Within PBE0, Y2Be2O5 (P-1) is found to have a cell volume per atom of 12 Å3/atom.

Experiment gives NaBeSb (P63/mmc) a volume of 23.10 Å³/atom (diffraction). Within r²SCAN+rVV10, NaBeSb (P6_3/mmc) is found to have a cell volume per atom of 23 Å3/atom.

Eu4MgC3P2 (I-4m2) was studied in r²SCAN, where its cell volume per atom equals 20 Å3/atom.

Within r²SCAN, chalcopyrite-type zinc tin phosphide is found to have a cell volume per atom of 23 Å3/atom.

Y2AuIn (Fm-3m) was studied in r²SCAN, where its cell volume per atom equals 25 Å3/atom.

Within r²SCAN, Th3As (Pbcm) (no spin) is found to have a cell volume per atom of 30 Å3/atom.

Within r²SCAN, Ba3V6O17(O2) (P1) is found to have a cell volume per atom of 15 Å3/atom.

Within SCAN, LaDyAl2O6 (Pmn21) is found to have a cell volume per atom of 10 Å3/atom.